Calculated properties

Compound  Symmetry  Theory  Remark  Result  experiment
MgFe2O4  Imma  GGA-PBEsol  -  net magnetic moment μ 0.0 μB/atom  MgFe2O4 (spinel, Fd-3m): saturation moment per atom 0.157 μB
monoclinic GeIn2Na2Se6  Cc  vdW-DF3-opt2  -  atomic volume 29 Å3/atom  volume 28.33 Å³/atom (293 K, diffraction)
NaLiHSiB3O8  P21/c  vdW-DF-cx  -  formation enthalpy -2.4 eV per atom  -
MoPt2-type Pt2V  -  rVV10  -  net magnetic moment μ 0.0 μB/atom  -
CsPbI2Br  Pnma  GGA-PBEsol  -  atomic volume 44 Å3/atom  CsPbI2Br (P21/m): volume 48.16 Å³/atom (295 K, diffraction)
beta-K2SO4-type thallous selenate  -  BLYP  it relaxed far from the starting structure  formation enthalpy -0.8 eV per atom  formation enthalpy -151 kcal/mol (298 K)
cubic Al6Ca4O16W  I-43m  SCAN  -  length of lattice vector a 9.342 Å  a = 9.29 Å (diffraction)
trigonal In3Pd2  P-3m1  GGA-PBEsol  -  formation enthalpy -0.5 eV per atom  formation enthalpy -285 kJ/mol (at 300 K, by direct drop calorimetry)